Simulation summary

At the DFT-LDA level, the (11-20) surface of Ge2SiC in R3m (3.5 Å film) shows a VBM depth below vacuum of 5.0 eV.
At the DFT-LDA level, the (001) surface of F1 K1 in Fm-3m (d_slab = 15.9 Å) shows a VBM depth below vacuum of 6.4 eV. Experiment gives F1 K1 (Fm-3m) an ionisation energy of 10.44 eV (photoelectric threshold).
According to HSE06@PBE, a sheet of Bi2Sb2Se3Te3 in Cm (2 layers) (remark: doubtful) has a VBM depth below vacuum of 5.6 eV.
According to DFT-LDA, the (100) surface of alpha-CsHF2 (d_slab = 12.2 Å) has a VBM depth below vacuum of 7.6 eV.
According to GGA-PBE, a free-standing 2D crystal of O1 S2 Se3 Sn3 (remark: doubtful) has a VBM depth below vacuum of 6.4 eV.
According to rSCAN, a free-standing 2D crystal of alpha-GeSe in Pnma (3-layer slab) has a VBM depth below vacuum of 4.8 eV. When GeSe (orthorhombic (GeS-type, Pnma)) is measured, the ionisation energy is 5.47 eV (photoemission).
At the GGA-PBE level, the (100) surface of ordered Cd0.6Hg0.4Se0.2Te0.8 in I-4m2 (d_slab = 9.3 Å) shows a VBM depth below vacuum of 5.2 eV.
According to optB88-vdW, a free-standing 2D crystal of As1 B1 in P6_3/mmc (3-layer slab) has a VBM depth below vacuum of 5.1 eV.
At the GGA-PBEsol level, the (100) surface of m-ZrO2 (d_slab = 5.1 Å) shows a VBM depth below vacuum of 7.4 eV.
At the r²SCAN level, the (110) surface of zinc blende GaP in F-43m (d_slab = 7.7 Å) shows a VBM depth below vacuum of 5.6 eV. In the lab, the (110) surface of GaP (F-43m) shows an ionisation energy of 6.01 eV ((110) face).
According to DFT-LDA, a sheet of Ge2SSe in Pmc21 (3 layers) (remark: doubtful) has a VBM depth below vacuum of 4.7 eV. Measurements on Ge2SSe (alloy, Pnma) find an ionisation energy of 5.6 eV (XPS).
At the PBE+D3 level, the (010) surface of SnSiO4 in Cmmm (9.7 Å film) shows a VBM depth below vacuum of 7.0 eV.
According to HSE06@PBE, a free-standing 2D crystal of orthorhombic GeS (2-layer slab) has a VBM depth below vacuum of 5.3 eV. Experimentally, GeS (orthorhombic (GeS-type, Pnma)) has an ionisation energy of 5.7 eV (photoemission).
At the SCAN level, a (110) film of AlSb (about 9 Å thick, with P for the outermost Sb) shows a VBM depth below vacuum of 5.3 eV.
At the HSE06+D3(BJ) level, a sheet of Bi3SbO2S4 (remark: doubtful) shows a VBM depth below vacuum of 6.0 eV.
At the r²SCAN level, a sheet of 3R-WS2 in R3m (1 layer) shows a VBM depth below vacuum of 5.9 eV. Experimentally, WS2 (R3m) has an ionisation energy of 5.74 eV (film, 1 layer).
According to r²SCAN+D3(BJ), a free-standing 2D crystal of S4 Sn1 Zr1 in P2/m (2-layer slab) has a VBM depth below vacuum of 6.9 eV.
At the GGA-PBE level, a sheet of GaN shows a VBM depth below vacuum of 5.3 eV.
According to GGA-PBEsol, the (100) surface of ordered Sn0.5Ge0.5O2 in Cmmm (d_slab = 12.9 Å) has a VBM depth below vacuum of 8.0 eV.
According to PBE+D3(BJ), a free-standing 2D crystal of I1 N1 Zr1 in R-3m (2-layer slab) has a VBM depth below vacuum of 5.1 eV.
At the PBE+D2 level, the (110) surface of zinc blende Si0.5Ge0.5 (H-passivated thin film, t = 5.9 Å) shows a VBM depth below vacuum of 4.7 eV.
According to GGA-PBEsol, the (10-10) surface of wurtzite InAs in P6_3mc (d_slab = 14.9 Å) has a VBM depth below vacuum of 4.8 eV. Measurements on InAs (F-43m) find an ionisation energy of 5.3 eV (photoemission threshold).
At the PBE+D3(BJ) level, a free-standing 2D crystal of Hf1 S4 Sn1 in C2/m (2-layer slab) shows a VBM depth below vacuum of 6.5 eV.
At the PBE+D3(BJ) level, the (100) surface of Cl4 K2 Mg1 in I4/mmm (d_slab = 4.9 Å) shows a VBM depth below vacuum of 6.6 eV.